Simulation summary

The (100) surface of rutile SnO2 [P42/mnm] (4.8 Å film) was studied in revPBE, where its calculated band gap equals 1.89 eV. When bulk SnO2 (rutile, P42/mnm) is measured, the band gap is 3.8 eV (powder, UV-vis-NIR diffuse reflectance). Ti4C3 [R-3m] was studied in PBEsol, where its lattice constant a equals 3.515 Å and its lattice constant c equals 24.22 Å. A Sn_Al center in ScZnAlO4 [R3m] (1 out of 4) was studied in PBE (remark: doubtful), where its net spin moment of the cell equals 0.122 μB and its largest spin moment on one atom equals 0.035 μB. SrCu2Ga [R-3m] was studied in r²SCAN, where its density of states within about 0.2 eV of the Fermi level equals 0.448 states/eV per atom and its mean Fermi velocity equals 6.521 10⁵ m/s. ordered In0.25Ga0.25Al0.5N (100) [I-4] (6.8 Å slab) was studied in r²SCAN, where its calculated band gap equals 0.44 eV. A sheet of HfZr2TaS8 was studied in PBEsol, where its work function equals 5.33 eV. Th4AsP3Te4 [I-42m] was studied in SevenNet-l3i5 (machine-learned potential), where its formation energy equals -1.19 eV per atom. Within PBEsol, a Ti_Ge^{×} center in TiNiGe [Pnma] (simulation box of 24 atoms) is found to have a mean outward shift of the defect site's first shell of neighbours of 0.025 Å and a largest shift of a host atom of 0.108 Å. Within PBE+D3(BJ), ordered AlAs0.875P0.125 [P3m1] (remark: doubtful: it includes the strain energy of another functional's geometry) is found to have a formation energy of -0.43 eV per atom. Within HSE06, cubic scandium(III) nitride is found to have a calculated band gap of 0.91 eV. As measured, it has a band gap of 0.9 eV. A Cd_Ti center in alpha-titanous chloride [R-3] (doped with 25% cadmium) was studied in PBE+D3(BJ), where its net spin moment of the cell equals 1.997 μB and its largest spin moment on one atom equals 0.741 μB. Within PBE+D3(BJ), a two-dimensional structure of Sb2SeTe2 [R3m] (number of layers: 2) (remark: doubtful) is found to have an ionization energy of 4.43 eV. Within PBEsol, MgMnGe [P4/nmm] is found to have a volume of 15.7 Å³ per atom. In the lab, it shows a volume of 17.14 Å³/atom (diffraction). K4CdAs2 [R-3m] was studied in PET-OMat-S (machine-learned potential), where its bulk modulus equals 14 GPa. Y substituting for Zr in HfZrO4 [P-4m2] (1 in 4) was studied in PBEsol, where its lattice constant a equals 3.614 Å, its lattice constant c equals 5.147 Å, its mean distance from the doped site to its 4 nearest neighbours equals 2.265 Å and its change in volume per atom equals 1.905 %. Within PBE+U, Cd substituting for Zn (next to 3 S and 1 Se) in Zn2SSe [P3m1] (1 in 18) is found to have a calculated widest gap near the Fermi level of 1.940 eV and a calculated gap between filled and empty levels of 1.940 eV.